Al2BPAs2 (P3m1), pressure: 6 GPa / r2SCAN meta-GGA / volume 18.0 Å³/atom
AuCuBa2 (P63/mmc) / HSE06 hybrid DFT / volume 39.2 Å³/atom
ScYGe (P4/nmm) / vdW-DF-cx / volume 22.5 Å³/atom
Pb4NiIr (P4/mmm) / OFR2 / volume 23.3 Å³/atom
La2Rh4NiPdB2 (I4/mmm), -3% uniaxial strain along [001] / DFT (PBEsol) / volume 14.7 Å³/atom
tantalum pentoxide (Ta2O5) (C2/m) / DFT (PBEsol) (remark: doubtful: a label or description may not fit the structure that was computed) / volume 17.9 Å³/atom [observed: Ta2O5 (Pmmm): volume = 12.73 Å³/atom (diffraction)]
Ga2AlNa3O6 (C2/m) / OFR2 / volume 10.0 Å³/atom
Ga2LiGe (P4/mmm) / PET-OMat-S (machine-learned potential) / volume 17.3 Å³/atom
TiGeO4 (Cmmm), -1.5% axial strain in the [001] direction / rigid-ion Morse (force field) / volume 9.9 Å³/atom
Ga3AlP2As2 (R3m) / DFT-LDA / volume 21.0 Å³/atom
SiTeI (C2/m) / r²SCAN+rVV10 / volume 35.3 Å³/atom
zinc metastannate (ZnSnO3) (C2/m) / PET-OMat-S (machine-learned potential) / volume 12.8 Å³/atom
NbSiC (P4/nmm) / r2SCAN meta-GGA / volume 11.9 Å³/atom
KLiCdTe2 (I-4m2) / HSE06 hybrid DFT / volume 31.7 Å³/atom
V2MgS2O4 (C2/m) / DFT (PBEsol) / volume 15.7 Å³/atom
Li2CsSeCl (I4mm) / SCAN+rVV10 / volume 25.1 Å³/atom
γ-TiCu (P4/nmm), -1.5% biaxial strain in the (110) plane / DFT (PBEsol) / volume 13.6 Å³/atom [observed: unstrained TiCu (P4/nmm): volume = 14.22 Å³/atom (diffraction)]
LaAgIn5 (P4/mmm) / HISS+SOC / volume 25.7 Å³/atom
MgGeP2O8 (C2/m) / r2SCAN meta-GGA / volume 10.5 Å³/atom
titanium (Ti) (Ibam) / HSE06 hybrid DFT / volume 17.3 Å³/atom [observed: Ti (P63/mmc): volume = 17.66 Å³/atom (diffraction)]
MgZr3 (I4/mmm) / MS-B86bl / volume 22.5 Å³/atom
CuNiLaCa (Amm2), -1.5% axial strain in the [001] direction / HSEsol / volume 22.7 Å³/atom
V4Nb2N3 (C2) / r2SCAN meta-GGA / volume 11.4 Å³/atom
RhAsSe (P213) / DFT-LDA / volume 17.0 Å³/atom
ordered K0.5Li0.5BeP (P-3m1) / r2SCAN meta-GGA / volume 17.1 Å³/atom
NaC2S2 (C2/m) / DFT-LDA / volume 17.9 Å³/atom
Al4Ag (R-3m), -1% axial strain in the [11-20] direction / PET-OMAD-S (machine-learned potential) / volume 16.1 Å³/atom
ordered Mg0.5Hg0.5Te (Pmn21), pressure: 2 GPa / r²SCAN+SOC / volume 32.9 Å³/atom
CdGeTeO6 (P312) / DFT (PBEsol) / volume 12.0 Å³/atom
KNaTeBrCl5 (P1) / DFT (PBEsol) / volume 31.9 Å³/atom
Cd2ZnSe2Te (I-4m2) / r2SCAN meta-GGA / volume 28.6 Å³/atom
Ge2PtS2Te (P3m1) / HSE06 hybrid DFT / volume 19.8 Å³/atom